CuAl2O2S2 (space group Imma), +1% uniaxial strain along [010]; SevenNet-l3i5 (machine-learned potential); volume: 12.9 Å³/atom
rhombohedral Ba1 Pb3 (space group R3̄m, rhombohedral), -2.25% biaxial strain in the (0001) plane; r2SCAN; density of states within about 0.4 eV of the Fermi level: 0.458 states/eV per atom; mean in-plane stress, positive in tension: -1.599 GPa
hcp Cu (space group P6₃/mmc, hexagonal); PBE (remark: without LO-TO splitting); highest zone-center phonon: 260 cm-1
α-BeCl₂; PBE+D3(BJ); volume: 22.0 Å³/atom [experiment: volume 22.58 Å³/atom (diffraction)]
ordered GeS₀.₅Se₀.₅, nanosheet, +4% uniaxial strain along a shortest lattice vector; rev-vdW-DF2; electron affinity: 3.72 eV
orthorhombic Th3 Tl5 (space group Cmcm, orthorhombic), +1% biaxial strain in the (001) plane; PBEsol; density of states within about 0.4 eV of the Fermi level: 0.623 states/eV per atom; energy relative to the unstrained cell: 2.199 meV/atom; mean in-plane stress, positive in tension: 1.257 GPa
hexagonal Te1 Zn1 (space group P6₃mc, hexagonal), +0.75% uniaxial strain along [11-20]; HSE06@PBE; theoretical band gap: 2.22 eV [experiment: unstrained Te1 Zn1 (zincblende, F-43m): band gap 2.3 eV]
rhombohedral As2 Pb1 S2 Te2 (space group R3̄m, rhombohedral); r2SCAN+rVV10; volume: 25.8 Å³/atom
C15 ThMg₂; r2SCAN; Poisson's ratio (Hill average): 0.327; longitudinal speed of sound in a polycrystal: 3.626 km/s; transverse speed of sound in a polycrystal: 1.839 km/s; elastic Debye temperature: 207.0 K
ScGaN2 (space group P4/mmm); PBEsol (remark: doubtful); density of states within about 0.2 eV of the Fermi level: 0.033 states/eV per atom
Ag5CuSn2 (space group Pm), +3.38% shear strain between [001] and [010]; PBE+D3(BJ); density of states within about 0.2 eV of the Fermi level: 0.257 states/eV per atom
tetragonal Ni1 Pd2 Zn1 (space group P4/mmm, tetragonal); r2SCAN; density of states within about 0.2 eV of the Fermi level: 0.623 states/eV per atom; mean Fermi velocity: 3.165 10⁵ m/s; spin polarisation near the Fermi level: -65.16 %